DFT results

r2SCAN+U predicts that Sr2YUO6 (P21/c) (remark: the magnetic order is undecided) has a magnetization M of 0.10 μB/atom. r2SCAN+rVV10 gives cubic NaLi2As (Fm-3m, no. 225) a calculated smallest direct gap of 2.37 eV. PBE gives monoclinic CsInSnS4 (P21/m, no. 11) a magnetization M of 0.00 μB/atom. r²SCAN predicts that monoclinic Na5Fe6Ge2As4 (Cm, no. 8) has a max. atomic moment of 2.95 Bohr magnetons, a magnetisation μ_0M of 0.00 T, a Fermi-level spin polarization magnitude of 0.0 % and a magnetic energy difference ΔE = E_other − E_FM (lowest-energy other order) of -187 meV per magnetic atom. r2SCAN+U+rVV10 predicts that Cr2SiO4 (Fddd) has a calculated smallest direct gap of 2.67 eV. r²SCAN predicts that hexagonal TiMo2AlC2 (P63/mmc, no. 194) has a mass density of 6.67 g/cm3, a formation energy ΔE_cp relative to the most competing phases of 5 meV per atom, a cohesive energy of 6.31 eV per atom and a Fermi-level density of states of 0.48 per eV per atom. PBEsol predicts that orthorhombic TiFeB (Pnma, no. 62) has a max. atomic moment of 0.99 Bohr magnetons, a magnetisation μ_0M of 0.00 T, a Fermi-level spin polarization magnitude of 0.0 % and a magnetic energy difference ΔE = E_other − E_FM (lowest-energy other order) of -6 meV per magnetic atom. HSE06 gives monoclinic LaAlTiO5 (C2/m, no. 12) a calculated band gap E_g of 3.52 eV. r²SCAN predicts that tetragonal NaLaSe2 (I41/amd, no. 141) has a formation enthalpy of -2.02 eV per atom. HSE06 predicts that monoclinic Na2BeSi5O12 (C2, no. 5) has a calculated smallest direct gap of 7.30 eV. r2SCAN+U gives triclinic Li2Co3O5 (P-1, no. 2) a mass density of 5.42 g/cm3 and a formation energy ΔE_cp relative to the most competing phases of 78 meV per atom. r2SCAN+U gives triclinic Cs3Co2Fe2O8 (P1, no. 1) a max. atomic moment of 3.56 Bohr magnetons, a magnetisation μ_0M of 0.04 T and a magnetic energy difference ΔE = E_other − E_FM (lowest-energy other order) of -473 meV per magnetic atom. r2SCAN+U gives cubic KNiBO3 (P213, no. 198) a K_0 of 68 GPa. DD-RSH-CAM with spin-orbit coupling gives vacancy-ordered double perovskite Cs2TeCl6 a calculated band gap E_g of 4.39 eV. Measurements on it find an optical gap of 3.15 eV (powder, 300 K, UV-vis absorption). r2SCAN+D4 gives monoclinic (ICl3O)(Cl2) (Cm, no. 8) a mass density of 2.62 g/cm3. PBE predicts that LaY2ScO6 (P-1) has a volume per atom of 15.1 A^3/atom. r²SCAN gives tetragonal GePH2 (I41, no. 80) a volume per atom of 20.1 A^3/atom. r2SCANh gives monoclinic HfSnO4 (P2/c, no. 13) a formation enthalpy of -2.82 eV per atom. r2SCAN+rVV10 gives LiVO2F (Cc) a mass density of 3.82 g/cm3, a formation energy ΔE_cp relative to the most competing phases of 102 meV per atom, a cohesive energy of 5.41 eV per atom and a Fermi-level density of states of 0.17 per eV per atom. r2SCAN+U predicts that Co3Mn7O16 (Pm) has a formation enthalpy of -1.78 eV per atom. r²SCAN gives orthorhombic FeTe (Amm2, no. 38) a mass density of 7.06 g/cm3, a formation energy ΔE_cp relative to the most competing phases of 192 meV per atom and a Fermi-level density of states of 0.65 per eV per atom. Measurements on FeTe (tetragonal, P4/nmm) find a density of 6.8 g/cm³ (298 K). r2SCAN+rVV10 gives orthorhombic TlAgCdSe2 (Pnma, no. 62) a formation enthalpy of -0.42 eV per atom. HSE06 predicts that tetragonal ScTaO4 (I-4m2, no. 119) has a volume per atom of 13.1 A^3/atom. PBE gives monoclinic Ba2LuBiO6 (C2/m, no. 12) a calculated smallest direct gap of 1.68 eV.